Calculated properties

r²SCAN gives LiBH2S (space group Cmme) a calculated direct band gap of 3.41 eV.
r²SCAN+rVV10 gives trigonal thorium ditelluride (ThTe2) (space group No. 164) a calculated direct band gap of 1.96 eV.
HSE gives trigonal ThBaI6 (space group No. 163) a calculated direct band gap of 4.19 eV.
r²SCAN predicts that monoclinic Hg4YNaO4 (space group No. 12) has a calculated direct band gap of 2.41 eV.
HSE predicts that tetragonal NbLaNaKO5 (space group No. 129) has a calculated direct band gap of 5.12 eV.
HSE gives tetragonal CdLa2Se4 (space group No. 122) a calculated direct band gap of 1.94 eV.
HSE predicts that trigonal ScTl2LiF6 (space group No. 164) has a calculated direct band gap of 6.13 eV.
HSEsol gives orthorhombic CuSiB6 (space group No. 41) a calculated direct band gap of 2.25 eV and a mass density of 3.73 g/cc.
HSE predicts that Na2H2F3(HF2) (space group Amm2) has a calculated direct band gap of 9.13 eV and a mass density of 2.03 g/cc.
r²SCAN gives orthorhombic CdBaO2 (space group No. 62) a calculated direct band gap of 1.55 eV.
HSE predicts that triclinic Si2I3Br2 (space group No. 2) has a calculated direct band gap of 3.25 eV.
r²SCAN+rVV10 predicts that Rb2Sn2S3 (space group I213) has a calculated direct band gap of 1.28 eV.
HSE gives tetragonal thallium(I) perrhenate (TlReO4) (space group No. 88) (non-spin-polarized) a calculated direct band gap of 4.69 eV and a mass density of 6.45 g/cc. Experimentally, TlReO4 (phase not stated) has a density of 6.89 g/cm³.
HSEsol gives hexagonal BeNaAs (space group No. 194) a calculated direct band gap of 2.12 eV, a mass density of 3.22 g/cc and a formation energy with respect to competing phases of -109 meV per atom. Measurements on BeNaAs (P63/mmc) find a density of 3.16 g/cm³ (Ni2In type, directly measured density).
HSE gives Os3As4Te2 (space group P21/c) a calculated direct band gap of 1.98 eV.
HSE gives LuHfNbO6 (space group Cc) a calculated direct band gap of 5.05 eV, a mass density of 8.59 g/cc and a formation energy with respect to competing phases of 42 meV per atom.
r²SCAN0 predicts that monoclinic magnesium metaborate (MgB2O4) (space group No. 4) has a calculated direct band gap of 9.29 eV, a mass density of 3.33 g/cc and a formation energy with respect to competing phases of 39 meV per atom.
HSE gives orthorhombic ordered KLi2Sb0.5As0.5 (space group No. 25) a calculated direct band gap of 1.30 eV.
HSE gives CrSCl (space group Imma) a calculated direct band gap of 1.14 eV.
r²SCAN+U gives monoclinic Al3Co5O12 (space group No. 7) a calculated direct band gap of 2.14 eV.
HSE predicts that rock-salt RbI (space group Fm-3m) has a calculated direct band gap of 4.84 eV. In experiments on it, the band gap is 6.1 eV (rocksalt).
HSE predicts that tetragonal mercury(I) chloride (HgCl) (space group No. 139) has a calculated direct band gap of 3.94 eV.
HSE predicts that rhombohedral LuLiGe2O6 (space group No. 146) has a calculated direct band gap of 6.23 eV.
HSE gives rhombohedral B2As4O9 (space group No. 146) a calculated direct band gap of 5.29 eV.
HSE gives NaCuS (space group P63/mmc) a calculated direct band gap of 1.48 eV, a mass density of 3.64 g/cc and a formation energy with respect to competing phases of 10 meV per atom.
HSE gives monoclinic dithallium tritelluride (Tl2Te3) (space group No. 15) a calculated direct band gap of 1.10 eV. Experimentally, it has a band gap of 0.7 eV.
HSE gives monoclinic vanadium diiodide (VI2) (space group No. 10) a calculated direct band gap of 3.22 eV.
r²SCAN gives trigonal Tl2Co3O11S2 (space group No. 150) a calculated direct band gap of 0.61 eV.
r²SCAN+U gives monoclinic FeMnYO4 (space group No. 10) a calculated direct band gap of 0.89 eV.
r²SCAN predicts that tetragonal ordered Rb0.5Na0.5MnP (space group No. 99) has a calculated direct band gap of 0.78 eV.
HSE gives monoclinic Mn3TlO6 (space group No. 12) a calculated direct band gap of 2.06 eV.
r²SCAN+U gives monoclinic NiFeO5As (space group No. 15) a calculated direct band gap of 2.12 eV.